- Cu2AgPd3 [#123]: SG4 volume 14 Å³ per atom
- AlCuZr [#194]: MACE-MPA-0 (machine-learned potential) volume 17 Å³ per atom
- AgInSeTe [I212121]: r2SCAN0 volume 31 Å³ per atom
- Ti2Si [P-62m]: MS1 volume 16 Å³ per atom
- HgMg3S2Te2 [P3m1]: DFT-LDA volume 27 Å³ per atom
- indium(II) sulfide [#58]: SG4 (remark: doubtful: it relaxed to a cell whose proportions differ from the given one's by over 8%) volume 23 Å³ per atom; vs measured: volume = 23.29 Å³/atom (diffraction)
- trigonal silver fulminate (AgNCO), under 4 GPa pressure: r2SCAN meta-GGA volume 15 Å³ per atom; vs measured: AgNCO (R-3) at ambient pressure: volume = 16.27 Å³/atom (diffraction)
- Pb3HgSe2Te2 [P3m1]: AM05 volume 40 Å³ per atom
- ZnRuLa4 [#65]: DFT (PBEsol) volume 34 Å³ per atom
- V2Si [I4/mcm]: optPBE-vdW volume 13 Å³ per atom
- trititanium tetranitride [#62]: PET-MAD-S 1.6+D3(BJ) (machine-learned potential) volume 10 Å³ per atom
- Zn3Al [#166], -3% isotropic strain within the (0001) plane: HSE06 hybrid DFT (remark: doubtful: it relaxed to a cell whose proportions differ from the given one's by over 8%) volume 15 Å³ per atom
- BiSn2Au [#12]: HSE06 hybrid DFT volume 27 Å³ per atom
- CrFePt2Pd2Cu2 [C222]: r2SCAN+rVV10 (remark: not the ground state) volume 14 Å³ per atom
- Ga2InBSb4 [#6]: DFT (PBEsol) volume 27 Å³ per atom
- Al3CoRu2 [#123]: MS-PBEl volume 13 Å³ per atom
- TiMo3Si2C6 [P3m1], -1.5% uniaxial strain along [0001]: DFT (PBEsol) volume 12 Å³ per atom
- MgAgCu [P4/nmm]: r2SCAN+SOC volume 16 Å³ per atom
- barium disulfide [#140]: DFT (PBEsol) volume 26 Å³ per atom; vs measured: BaS2 (C2/c): volume = 29.04 Å³/atom (diffraction)
- Zn2AlSrSi2 [#164]: optB86b-vdW volume 19 Å³ per atom
- TiAl3 [P63/mmc]: EAM (force field) volume 17 Å³ per atom
- InRh2Fe [#123], uniaxial strain ∥ [100]: -4.5%: r2SCAN meta-GGA volume 15 Å³ per atom
- IrNiGe4 [P4/mmm]: DFT (PBEsol) volume 16 Å³ per atom
- LaZrPd2Sb2 [P-3m1]: DFT (PBEsol) volume 22 Å³ per atom